Calculated properties

Within PBE, orthorhombic Co$_{2}$SrO$_{3}$ in Cmmm, No. 65 ((010) biaxial strain, ε = +1.6%) is found to have a density of states N(E) averaged over approximately E$_{F}$ ± 0.2 eV of 0.872 states/eV per atom, a spin polarisation of the electronic states near the Fermi level of -71.28 %, a largest local magnetic moment (spin contribution) of 1.541 μ_B, an energy difference ΔE with respect to the unstrained lattice of 2.759 meV/atom and an average in-plane stress (σ$_{xx}$ + σ$_{yy}$)/2 (tensile > 0) of 2.363 GPa.
Within PBE, monoclinic Zn$_{3}$As$_{2}$O$_{8}$ in C2/c, No. 15 is found to have a formation energy from the elements of -1.3 eV per atom.
A sheet of WRe2S6 was studied in MACE-MPA-0 (machine-learned potential), where its formation energy from the elements equals -0.6 eV per atom.
Within revPBE+SOC, hexagonal WHfN$_{2}$ in P$\bar{6}$m2, No. 187 is found to have a calculated electronic band gap of 0.0 eV.
Within PBEsol, rhombohedral ordered Ga$_{0.5}$Al$_{1.5}$O$_{3}$ in R3, No. 146 (+1.8% [11$\bar{2}$0]/[0001] shear strain) is found to have a m$_{e}$* of 0.38 m0.
Within PBE, tetragonal Al$_{2}$YLaO$_{6}$ in I$\bar{4}$2m, No. 121 is found to have a m$_{e}$* of 0.65 m0.
Within PBE, Ge3 Pb1 S1 Se1 Te2 in #6 is found to have a m$_{e}$* of 0.20 m0.
Within PBE, tetragonal Ga$_{5}$NSb$_{4}$ in I$\bar{4}$, No. 82 (remark: doubtful: it includes the strain energy of another functional's geometry) is found to have a formation energy from the elements of -0.1 eV per atom.
cubic perovskite SrIrO3 in Pm-3m was studied in PET-OMat-S (machine-learned potential), where its atomic volume equals 13 Å^3/atom.
Within PBE, cubic SnAuAg$_{2}$ in Fm$\bar{3}$m, No. 225 (in the unit cell of Ag$_{2}$NiSn) is found to have a ⟨d$_{NN}$⟩ of 2.822 Å and a mean distance between the gold site and the 8 closest atoms of 2.822 Å.
rock-salt HfN in Fm-3m was studied in WC, where its density of states N(E) averaged over approximately E$_{F}$ ± 0.2 eV equals 0.305 states/eV per atom, its mean carrier speed at the Fermi energy equals 10.87 10⁵ m/s, its G$_{Hill}$ equals 163.9 GPa, its polycrystalline Young's modulus (Hill) equals 411.7 GPa, its single-crystal elastic constant C11 equals 617.0 GPa and its single-crystal elastic constant C12 equals 113.7 GPa. In experiments on it, the shear modulus is 141 GPa (isotropic average), the Young's modulus is 420 GPa (ceramic, 298 K, stoichiometric, porosity unknown), the C11 is 679 GPa (295 K, neutron scattering) and the C12 is 119 GPa (rock salt).
Within PBE, cubic LAO is found to have a cell parameter a of 3.812 Å, a D$_{calc}$ of 6.409 g/cc, a ⟨d$_{NN}$⟩ of 2.064 Å, a smallest first-neighbour distance of oxygen of 1.906 Å and a maximum first-shell O–neighbour separation r$_{max}$ of 1.906 Å. In experiments on it, a = 3.79 Å (E2_1 (perovskite type)). In experiments on LaAlO3 (pseudocubic perovskite, R-3c), the density is 6.51 g/cm³ (single crystal, 298 K).
Within PBE, rhombohedral BiAuSSe in R3m, No. 160 is found to have a density of states N(E) averaged over approximately E$_{F}$ ± 0.2 eV of 0.164 states/eV per atom and a mean carrier speed at the Fermi energy of 4.981 10⁵ m/s.
hexagonal MgS (magnesium sulphide) in P6$_{3}$mc, No. 186 was studied in LDA, where its calculated smallest valence-to-conduction band gap at the same k-point equals 3.038 eV.
trigonal Sn$_{2}$CuAu in P$\bar{3}$m1, No. 164 ([0001] axis strained uniaxially by +1.2%) was studied in AM05+SOC, where its density of states N(E) averaged over approximately E$_{F}$ ± 0.2 eV equals 0.323 states/eV per atom and its mean carrier speed at the Fermi energy equals 11.18 10⁵ m/s.
Within EAM (force field), cubic Pt$_{3}$Fe$_{5}$ in Im$\bar{3}$m, No. 229 is found to have a polycrystalline longitudinal sound velocity of 4.981 km s⁻¹, an aggregate shear-wave velocity V$_{S}$ of 2.408 km s⁻¹ and a θ$_{D}$ from the mean sound velocity of 353.2 K.
Within MACE-MPA-0 (machine-learned potential), monoclinic ordered CdIn$_{0.5}$Al$_{1.5}$O$_{4}$ in Cm, No. 8 ((001) biaxial strain, ε = +4.5%) is found to have an energy difference ΔE with respect to the unstrained lattice of 30.89 meV/atom and an average in-plane stress (σ$_{xx}$ + σ$_{yy}$)/2 (tensile > 0) of 9.020 GPa.
Within GLLB-SC, rutile hafnia (uniaxial ε_[110] = +3%, ε$_{⊥}$ = 0) is found to have a calculated smallest valence-to-conduction band gap at the same k-point of 6.809 eV. As measured, unstrained HfO2 (monoclinic, P21/c) has a smallest direct gap of 5.61 eV (powder, 300 K, diffuse reflectance).
tetragonal SnHfPb$_{2}$O$_{6}$ in P4/mmm, No. 123 was studied in rSCAN, where its calculated electronic band gap equals 2.8 eV.
Within rigid-ion Morse (force field), monoclinic ZnGeO$_{3}$ (zinc metagermanate) in C2/c, No. 15 is found to have an atomic volume of 13 Å^3/atom.
Within HSE06, rhombohedral ordered PbS$_{0.25}$Se$_{0.25}$Te$_{0.5}$ in R3m, No. 160 ((0001) biaxial strain, ε = +2%) (remark: doubtful: the step to a band edge, which was taken from another method's bands, may not hold here) is found to have a calculated electronic band gap of 0.7 eV.
rhombohedral GaSc$_{2}$YN$_{4}$ in R$\bar{3}$m, No. 166 (R$\bar{3}$m configuration, 40% heteroatomic pairs) was studied in PBE, where its D$_{calc}$ equals 5.323 g/cc and its ⟨d$_{NN}$⟩ equals 2.264 Å.
tetragonal ordered PbHf$_{0.5}$Ti$_{0.5}$O$_{3}$ in I4/m, No. 87 was studied in r2SCAN (remark: doubtful), where its harmonic mean of the directional hole effective masses equals 0.682 m0.
BeBr2 in Ibam (+1.5% uniaxial strain along [001]) was studied in PBE+D3(BJ), where its atomic volume equals 27 Å^3/atom. In the lab, unstrained BeBr2 (Ibam) shows a volume of 26.77 Å³/atom (diffraction).
Within GW (G0W0@LDA), perovskite KTO is found to have a calculated smallest valence-to-conduction band gap at the same k-point of 4.308 eV. In experiments on it, the smallest direct gap is 4.35 eV (single crystal, spectroscopic ellipsometry).
Within rev-vdW-DF2, trigonal MoVSnSe$_{6}$ in P3m1, No. 156 is found to have a largest local magnetic moment (spin contribution) of 1.234 μ_B.
trigonal Sn$_{4}$C$_{3}$Ge in P3m1, No. 156 ([1$\bar{1}$00] axis strained uniaxially by +2%) was studied in LDA, where its calculated electronic band gap equals 0.0 eV.
hexagonal BiTi$_{3}$ in P6$_{3}$/mmc, No. 194 was studied in PBEsol, where its D$_{calc}$ equals 8.137 g/cc, its ⟨d$_{NN}$⟩ equals 2.849 Å, its cell parameter a equals 5.909 Å, its c equals 4.759 Å and its mean distance between the bismuth site and the 12 closest atoms equals 2.966 Å.
Within PBEsol, orthorhombic NiPt$_{2}$Fe in Pmmm, No. 47 ([001] axis strained uniaxially by +1.2%) is found to have a cell parameter a of 2.676 Å, a b-axis length of 3.613 Å, a c of 5.449 Å, a D$_{calc}$ of 15.91 g/cc, a ⟨d$_{NN}$⟩ of 2.626 Å and a smallest first-neighbour distance of iron of 2.634 Å. Measurements on unstrained NiPt2Fe (ferronickelplatinum, P4/mmm) find a density of 15.39 g/cm³.
Within PW91, cubic TaScSn$_{2}$O$_{6}$ in Fm$\bar{3}$m, No. 225 is found to have a calculated smallest valence-to-conduction band gap at the same k-point of 1.895 eV.
Fe2PtMn in I4/mmm was studied in PBEsol (remark: not the ground state), where its density of states N(E) averaged over approximately E$_{F}$ ± 0.2 eV equals 0.885 states/eV per atom, its mean carrier speed at the Fermi energy equals 3.458 10⁵ m/s, its spin polarisation of the electronic states near the Fermi level equals -4.55 % and its largest local magnetic moment (spin contribution) equals 3.091 μ_B.
orthorhombic ordered Ba$_{0.75}$Sr$_{0.25}$SnO$_{3}$ in Pmm2, No. 25 was studied in MACE-MPA-0 (machine-learned potential), where its formation energy from the elements equals -2.3 eV per atom.